Within HSE06, the (10-10) face of calcium rhodium indium germanide Ca3RhIn3Ge2 in #189 (12.7 Å film) is found to have a calculated VBM–CBM gap of 0.00 eV.

The (110) face of intermetallic ZrIr2Zn in #225 (4.4 Å film) was studied in PBEsol, where its calculated VBM–CBM gap equals 0.00 eV.

Within PBEsol, the (100) surface of Zn6S5Se in C2 (5.7 Å film) is found to have a calculated VBM–CBM gap of 2.14 eV.

Within HSEsol, As1 F6 Ge6 N1 O8 in #146 is found to have a calculated VBM–CBM gap of 3.49 eV.

Within rMS-RPBEl, intermetallic Mg2GaAl2 in #10 is found to have a calculated VBM–CBM gap of 0.00 eV.

The (001) face of Ge1 Si1 in #69 (14.6 Å film, hydrogen-capped) was studied in HSE06, where its calculated VBM–CBM gap equals 1.04 eV. Measurements on Si0.5Ge0.5 (alloy, amorphous) find an optical gap of 1.43 eV (film, hydrogenated a-Si,Ge:H, about 50 at.% Ge, magnetron sputtered, Tauc plot).

Within PBEsol, the (010) surface of Sr2IrAuIn4 in Amm2 (6.7 Å film) is found to have a calculated VBM–CBM gap of 0.00 eV.

The (001) face of gamma-MnO2 in #12 (6.0 Å film) was studied in HSE06 (remark: not the ground state), where its calculated VBM–CBM gap equals 1.63 eV. When bulk MnO2 (pyrolusite, P42/mnm) is measured, the band gap is 0.25 eV.

Within r2SCAN, CdPb5S6 in C2/m is found to have a calculated VBM–CBM gap of 1.13 eV.

The (010) face of C54 RuAl2 (12.0 Å film) was studied in TASK, where its calculated VBM–CBM gap equals 0.00 eV. In the lab, bulk RuAl2 (Fddd) shows a band gap of 0.3 eV (polycrystal, 95% dense, Arrhenius fit of resistivity above 500 K).

Within HSE12s, the (11-20) face of intermetallic Zr2Ga in #194 (9.6 Å film) is found to have a calculated VBM–CBM gap of 0.00 eV. In experiments on bulk Zr2Ga (C16, I4/mcm), the band gap is 0 eV (a metal, no gap).

wurtzite HgTe was studied in CAM-B3LYP, where its calculated VBM–CBM gap equals 2.14 eV. Experiment gives HgTe (F-43m) a band gap of 0.0 eV (300 K).